Calculations on SiP (P42/m) with r²SCAN yield a computed direct band gap of 1.00 eV. When SiP (Cmc21) is measured, the band gap is 1.71 eV.
Calculations on AlMoO3 (R3c) with r2SCAN+U yield a computed direct band gap of 4.19 eV and a computed band-gap energy (incl. SOC) of 4.05 eV.
Calculations on monoclinic tin selenide (P2<sub>1</sub>/m, #11) with HSE06 yield a computed direct band gap of 1.09 eV, a density ρ of 5.99 g cm⁻³ and an energy relative to the most stable decomposition products of 16 meV per atom. As measured, SnSe (Pnma) has a density of 6.179 g/cm³ (273 K). As measured, SnSe (orthorhombic layered Pmcn, Pnma) has a smallest direct gap of 1.05 eV (300 K, polarised white-light reflection/transmission).
Calculations on triclinic ZrBiO<sub>4</sub> (P-1, #2) with HSE06 yield a computed direct band gap of 2.26 eV and a computed band-gap energy (incl. SOC) of 2.26 eV.
With HSE06, we obtain for triclinic W<sub>4</sub>Ga<sub>3</sub>CoY<sub>4</sub>O<sub>24</sub> (P1, #1) a computed direct band gap of 3.78 eV and a computed band-gap energy (incl. SOC) of 3.71 eV.
Calculations on Al2S3 (R-3c) with HSE06 yield a computed direct band gap of 3.72 eV, a density ρ of 2.91 g cm⁻³ and an energy relative to the most stable decomposition products of 37 meV per atom. Measurements on it find a density of 2.36 g/cm³ (γ). Measurements on Al2S3 (P61) find a band gap of 4.1 eV.
With HSE06, we obtain for monoclinic Nb<sub>3</sub>Ti<sub>6</sub>CuO<sub>20</sub> (C2, #5) a computed direct band gap of 1.24 eV, a computed band-gap energy (incl. SOC) of 1.20 eV, a density ρ of 4.42 g cm⁻³ and an energy relative to the most stable decomposition products of 36 meV per atom.
With HSE06+D3, we obtain for indium arsenide a computed direct band gap of 0.60 eV, a density ρ of 5.76 g cm⁻³ and an energy relative to the most stable decomposition products of -219 meV per atom. Experimentally, it has a band gap of 0.36 eV and a density of 5.68 g/cm³ (300 K).
Calculations on Ba2TiSi2O8 (P4bm) with HSE06 yield a computed direct band gap of 5.93 eV and a computed band-gap energy (incl. SOC) of 5.85 eV.
With HSE06+D3, we obtain for orthorhombic BSF (Pnnm, #58) a computed direct band gap of 5.16 eV and a density ρ of 2.59 g cm⁻³.
Calculations on trigonal Ca<sub>5</sub>Ge<sub>4</sub>Te<sub>9</sub> (P-3m1, #164) with r2SCANh yield a computed direct band gap of 2.24 eV, a computed band-gap energy (incl. SOC) of 1.99 eV, a density ρ of 5.02 g cm⁻³ and an energy relative to the most stable decomposition products of 103 meV per atom.
With HSE06+D3, we obtain for hexagonal MoWSe<sub>2</sub>S<sub>2</sub> (P-6m2, #187) a computed direct band gap of 1.72 eV, a density ρ of 7.82 g cm⁻³ and an energy relative to the most stable decomposition products of 11 meV per atom. Experiment gives MoWSe2S2 (alloy, P63/mmc) an optical gap of 1.74 eV (nanostructure, UV-Vis absorbance).